With DFT (LDA), we obtain for Cd₂PI (P3m1) (remark: without LO-TO splitting) a top optical phonon of 309 cm⁻¹.
Calculations on spinel CdAl2O4 (Fd-3m) with DFT (LDA) (remark: without LO-TO splitting) yield a top optical phonon of 788 cm⁻¹.
With DFT (PBEsol), we obtain for lithium bromide (Fm3̄m) (lattice parameters set to LiCl values) (remark: without LO-TO splitting) a top optical phonon of 302 cm⁻¹. As measured, LiBr (NaCl structure, Fm-3m) has a zone-centre TO phonon of 179 cm⁻¹ (film, 200 K, infrared transmission).
With DFT (PBEsol), we obtain for a nanosheet of In₂SeS (remark: without LO-TO splitting) a top optical phonon of 273 cm⁻¹.
Calculations on beryllium chloride (Ibam) (lattice parameters set to BeBr₂ values) with rev-vdW-DF2 (remark: without LO-TO splitting) yield a top optical phonon of 639 cm⁻¹.
With DFT (PBEsol), we obtain for zinc silicon nitride (P3m1) (+2.25% isotropic strain within the (0001) plane) (remark: without LO-TO splitting) a top optical phonon of 975 cm⁻¹.
Calculations on anatase HfO2 (I41/amd) with DFT (PBE) (remark: without LO-TO splitting) yield a top optical phonon of 636 cm⁻¹. Experiment gives HfO2 (P21/c) a highest zone-centre phonon of 773 cm⁻¹ (Raman scattering).
Calculations on GeBiSbS4 (I-4m2) with MACE-MPA-0 (machine-learned potential) (remark: without LO-TO splitting) yield a top optical phonon of 237 cm⁻¹.